Calculated properties

* rock-salt NbC (space group Fm-3m): LDA C44 183.5 GPa, isotropic Poisson ratio (VRH) 0.224, longitudinal sound velocity v_l (polycrystalline) 8.971 km/s, polycrystalline transverse sound velocity 5.354 km/s, Debye temperature from elastic constants 795.4 K; vs experimental value: C44 = 150 GPa (rock salt, single crystal), Poisson's ratio = 0.22 (experiment of Brown et al. 1966), Debye temperature = 637 K (NaCl type, 298 K, diffraction, X-ray Debye-Waller factors)
* TaNb2P3 (space group P-6m2): GGA-PBE C44 187.7 GPa